Calculated properties

Measurements on Ba2TiO4 (P21/c) find a formation enthalpy of -3.321 eV per atom. With MACE-MPA-0 (a learned potential that was trained on PBE), at its own relaxed structure and not DFT's, we obtain for Ba2TiO4 in P21/c an enthalpy of formation of -2.95 eV/atom.
Experiment gives CrF2 (P21/c) a formation enthalpy of -778 kJ/mol (298 K). Calculations on monoclinic CrF₂ (chromium difluoride) in P2₁/c with DFT (PBE) yield an enthalpy of formation of -2.22 eV/atom.
Calculations on BaFe12O19 in P63/mmc with r²SCANh yield an enthalpy of formation of -1.93 eV/atom.
With MS2, we obtain for CsB3O5 in P212121 an enthalpy of formation of -2.47 eV/atom.
Experiment gives ZrCl4 (P2/c) a formation enthalpy of -230 kcal/mol (298 K). Calculations on ZrCl4 in P2/c with MS2 yield an enthalpy of formation of -1.94 eV/atom.
With DFT-LDA, we obtain for FeSi-type RuGe an enthalpy of formation of -0.30 eV/atom.
Calculations on triclinic CsCuS₆ in P-1 with MS2 yield an enthalpy of formation of -0.34 eV/atom.
Experimentally, NH4Cl (sal ammoniac, Pm-3m) has a formation enthalpy of -75.15 kcal/mol. With PBE0, we obtain for ammonium chloride phase III an enthalpy of formation of -0.64 eV/atom.
In the lab, ICl (P21/c) shows a formation enthalpy of -8.4 kcal/mol (298 K). Calculations on monoclinic ICl (iodine chloride) in P2₁/c with r²SCAN, corrected for spin-orbit coupling yield an enthalpy of formation of -0.21 eV/atom.
In experiments on AlP (F-43m), the formation enthalpy is -164.4 kJ/mol, or -0.8519 eV/atom (zincblende, 298.15 K). Calculations on zinc-blende aluminium phosphide with rev-vdW-DF2 yield an enthalpy of formation of -0.67 eV/atom.
Calculations on α-bismuth tantalate with optB88-vdW yield an enthalpy of formation of -2.46 eV/atom.
With DFT (PBE), we obtain for monoclinic Y₂Mo₄O₁₅ in P2₁/c an enthalpy of formation of -2.46 eV/atom.